Simulation summary

ordered GeTe0.5Se0.5, nanosheet, +2% uniaxial strain along the shortest lattice vector, other dimensions fixed by rSCAN => calculated lowest direct bandgap 1.068 eV
AgHgAsS3 (Cc), -3% biaxial strain in the (001) plane by HSE06@PBE => calculated lowest direct bandgap 2.287 eV; vs measured: unstrained AgHgAsS3 (Cc): optical gap 1.9 eV (at an unstated temperature)
In3P2As (Imm2), uniaxial strain ε = +3% along [100] by HSE06 => calculated lowest direct bandgap 0.664 eV
Zn2MgS2Se (Imm2) by HSE06@PBE => calculated lowest direct bandgap 3.184 eV
cubic perovskite ZrSrO3 by HSE06 => calculated lowest direct bandgap 5.299 eV
MgCdTe2 (P-4m2), on the lattice of MgMnTe2 by revPBE => calculated lowest direct bandgap 1.696 eV
BiBaO2Cl (Cmcm) by HSEsol => calculated lowest direct bandgap 4.421 eV; vs measured: band gap 3.71 eV (powder, UV-vis diffuse reflectance)
Janus SnSSe (P3m1), biaxial ε_∥ = -1.6%, (0001) plane by GW (G0W0@PBE) => calculated lowest direct bandgap 1.994 eV
BaSrTi2O6 (P4mm) by GW (G0W0@PBE) => calculated lowest direct bandgap 3.920 eV; vs measured: BaSrTi2O6 (alloy, Pm-3m): smallest direct gap 3.96 eV (film, optical transmittance)
Te4Se5 (P1), P1 order with 89% unlike pairs by PBE => calculated lowest direct bandgap 0.213 eV
V3SeI7 (P63mc), at 2 GPa by optB88-vdW => calculated lowest direct bandgap 0.232 eV
ST12 Si by RPBE => calculated lowest direct bandgap 1.420 eV; vs measured: Si (phase not stated): smallest direct gap 3.4 eV (4.2 K, at Γ point)